Ba2CdAs2 (Cmc2_1), (100) surface, 6.8 Å thick film; r2SCAN (remark: doubtful: it includes the strain energy of another functional's geometry); surface energy 0.82 J/m²
Sn3GeSi2N8 (Pm); LDA (remark: doubtful: it includes the strain energy of another functional's geometry); formation energy -0.45 eV per atom
SbNbN2Cl2 (R3m), free-standing 2D crystal, layer number N = 1; PBE+D3(BJ) (remark: doubtful); work function 6.15 eV
MgLu2S4 (I4_1/amd), gold replacing magnesium (Au_Mg), 1 in every 4 substituted; rSCAN (remark: doubtful); net spin moment of the cell 0.338 μB; largest spin moment on one atom 0.095 μB
CuP2 (P2_1/c), neutral phosphorus vacancy (V_P) (4-fold site), 24-atom supercell; PBEsol; mean outward shift of the defect site's first shell of neighbours -0.020 Å; largest shift of a host atom 0.552 Å
Hg2Al3InSe8 (C2), neutral selenium vacancy (V_Se) (site 1 of 4), 28-atom supercell; HSE06@PBE; calculated widest gap near the Fermi level 2.208 eV; calculated gap between filled and empty levels 2.208 eV
zincblende AlP; PBE; mean electronic relative permittivity 8.142; long-wavelength refractive index (mean over directions) 2.853; birefringence (extraordinary less ordinary index) 0.000; vs lab value: electronic permittivity = 7.5 (zinc-blende), refractive index = 2.97 (at the band-gap photon energy)
Zn3S2Se (P3m1), neutral zinc self-interstitial (Zn_i), 36-atom supercell; PBEsol; calculated widest gap near the Fermi level 0.898 eV; calculated gap between filled and empty levels 0.623 eV
body-centered cubic Ta, (110) surface, 11.6 Å thick film; PBE; calculated band gap 0.00 eV; vs lab value: bulk Ta (Im-3m): band gap = 0 eV (a metal, no gap)
ordered Zr0.5Ti0.5O2 (Pmn2_1), (100) surface, 7.8 Å thick film; r2SCAN; electron affinity 3.33 eV
In3Al2As4P (P1); HSE06@PBE; calculated band gap 1.32 eV
2H-TaS2, free-standing 2D crystal, layer number N = 1; LDA; cleavage energy 0.41 J/m²
ScTaMo4 (F-43m); WC; density of states within about 0.4 eV of the Fermi level 0.575 states/eV per atom
Mg6AlSn (P-6m2); revPBE+D3(BJ) (remark: doubtful); energy of mixing from Mg3Sn and Mg3Al in the P63/mmc structure 2.843 meV/atom
β-H2NiO2, free-standing 2D crystal, 3 monolayers; LDA; electron effective mass 1.58 electron masses
beta-Bi2Pd, at a (001) biaxial strain of -1.2%; PBE+D3(BJ); lattice constant a 3.334 Å; lattice constant c 12.87 Å; vs lab value: unstrained Bi2Pd (body-centred tetragonal beta phase, I4/mmm): a = 3.362, c = 12.983 Å
γ-GaSe (R3m), sheet, 3 layers; r²SCAN+D3(BJ); calculated band gap 1.74 eV; vs lab value: GaSe (R3m): band gap = 2.3 eV (film, doped, 3 layers, 77 K, Scanning tunnelling spectroscopy)
AgCuS (Pnma), (010) surface, 4.0 Å film; r2SCAN; surface energy 0.31 J/m²
LaScSb (I4/mmm); PBE; density of states within about 0.2 eV of the Fermi level 1.451 states/eV per atom
ordered PbS0.5Se0.5 (P4/mmm), neutral selenium antisite on the lead site (Se_Pb) (next to 2 S and 4 Se), 32-atom supercell; PBEsol (remark: doubtful: the moment doesn't fit the electron count, so bands are partly filled on this k-mesh); calculated gap between filled and empty levels 0.000 eV
Bi3SbS3Te3 (Cm); PBEsol; calculated smallest direct gap 0.623 eV
HgZn3Te2Se2 (Cm); Stillinger-Weber (force field); bulk modulus 66 GPa
zinc-blende GaSb (F-43m), (110) surface, 4.3 Å film; PBEsol; mean distance to the nearest neighbour 2.606 Å; distance between the film's outermost nuclei 2.749 Å; shortest distance between two atoms 2.606 Å
ordered MgSe0.4Te0.6 (C2/m), mercury replacing magnesium (Hg_Mg) (site 3 of 3), 1 in every 15 substituted; r2SCAN; lattice constant a 7.082 Å; lattice constant b 4.088 Å; lattice constant c 16.85 Å; mean distance from the doped site to its 6 nearest neighbours 2.968 Å; change in volume per atom 1.204 %